Computed values

| Compound | Symmetry | observed | Method | Volume per atom [A^3/atom] |
|---|---|---|---|---|
| Ba₂Sr₁₃ | P1̄, no. 2 | - | r2SCAN | 56.7 |
| Ba₂La₂Ge₄O₁₃ | C2/c, no. 15 | - | r2SCAN | 15.3 |
| Sr₃Pd₂Ge₃ | Cmcm, no. 63 | - | r2SCAN | 24.3 |
| C₆H₈N₂O₄ | P2₁/c, no. 14 | volume = 10.45 Å³/atom (180 K, diffraction) | r2SCAN+rVV10 | 9.3 |
| Sc2Br2Cl | C2/m | - | r2SCAN+rVV10 | 26.5 |
| K₃NbTe₂S₂ | Fmm2, no. 42 | - | r2SCAN+rVV10 | 34.0 |
| NaIn₂I₃ | Immm, no. 71 | - | r2SCAN+rVV10 | 38.3 |
| CuNi₂S₄ | Cmmm, no. 65 | - | r2SCAN | 15.6 |